DFT results

Y2FeO4 (space group I4/mmm) (at 4 GPa) was studied in PBE, where its net spin moment equals 0.42 Bohr magnetons per atom.

AlW3 (space group P2/m, monoclinic) was studied in r2SCAN+rVV10, where its cell volume per atom equals 15.4 Å³ per atom.

Te2P2O9 (space group Cc, monoclinic) (+1% strain applied along the [100] axis) was studied in PBEsol, where its longest center-to-vertex distance in the O coordination polyhedron equals 1.921 Å and its average transverse strain equals -0.262 %.

Within rSCAN, γ-phosphorus(V) nitride (under biaxial strain of -3.6% in the (001) plane, other dimensions fixed) is found to have a theoretical band-gap energy of 3.19 eV. Experimentally, P3N5 (amorphous) has an optical gap of 5.1 eV (film, approximate value).

Mg5HgO6 (space group C2/m, monoclinic) was studied in PBE, where its formation energy equals -2.21 eV atom⁻¹.

TaWCo6 (space group P4/mmm, tetragonal) was studied in LDA, where its density of electronic states g(E) within roughly 0.2 eV on either side of the Fermi level equals 0.988 states/eV per atom.

NiAl2 (space group I4/mmm, tetragonal) (-1% equibiaxial strain in (001)) was studied in PBEsol (remark: without LO-TO splitting), where its maximum zone-center phonon frequency (no LO-TO splitting) equals 448 cm⁻¹.

Within PET-OMat-S (machine-learned potential), chalcopyrite copper aluminum sulfide is found to have a cell volume per atom of 18.7 Å³ per atom. When it is measured, the volume is 18.38 Å³/atom (diffraction).

Within r2SCAN, Sc2YInO6 (space group R3, rhombohedral) (under biaxial strain of +1.5% in the (0001) plane, other dimensions fixed) is found to have a mean distance to the closest neighbouring atom of 2.119 Å, a shortest Sc–neighbor distance in the first coordination shell of 2.085 Å and a longest center-to-vertex distance in the Sc coordination polyhedron of 2.237 Å.

Within PBE, Zn5S2SeTe2 (space group I-4m2) is found to have a m_e* of 0.10 m0.

Within PBE+D3(BJ), ordered Cd0.5Mg0.5O (space group R-3m, rhombohedral) is found to have a cell volume per atom of 11.3 Å³ per atom.

Within PBEsol, BaB2S4 (space group Cc, monoclinic) (under biaxial strain of +2.4% in the (100) plane, other dimensions fixed) is found to have a mean distance to the closest neighbouring atom of 2.042 Å, a shortest Ba–neighbor distance in the first coordination shell of 3.224 Å and a longest center-to-vertex distance in the Ba coordination polyhedron of 3.453 Å.